DFT results

| Crystal | Space group | System | Method | Volume [Å³/atom] | experimental value |
|---|---|---|---|---|---|
| ordered TiIn<sub>0.5</sub>Ga<sub>0.5</sub> | P4/mmm | - | MS1 | 17.2 | - |
| ordered Sr<sub>0.5</sub>Ca<sub>0.5</sub>La<sub>2</sub>InN | I4/mmm | +3.6% uniaxial strain along [110] | DFT-PBEsol | 26.4 | - |
| In<sub>3</sub>Sc<sub>2</sub>Os intermetallic | P4/mmm | - | SevenNet-0 (machine-learned potential) | 22.0 | - |
| ordered GaAs<sub>0.6</sub>Sb<sub>0.4</sub> | Imm2 | - | DFT (r2SCAN) | 25.1 | - |
| Hf<sub>2</sub>MnRh intermetallic | P4/mmm | -1.6% uniaxial strain along [110] | DFT-PBEsol | 15.8 | - |
| Ti<sub>2</sub>Ni intermetallic | I4/mmm | +1.2% biaxial strain in the (001) plane | rMS-RPBEl | 14.7 | unstrained Ti2Ni (Fd-3m): volume 14.94 Å³/atom (diffraction) |
| rubidium gold indium bromide (Rb<sub>2</sub>AuInBr<sub>4</sub>) | P2/m | - | MACE-MPA-0 (machine-learned potential) | 42.1 | - |
| MgPt<sub>2</sub>In intermetallic | Pmm2 | - | DFT-PBEsol | 16.5 | - |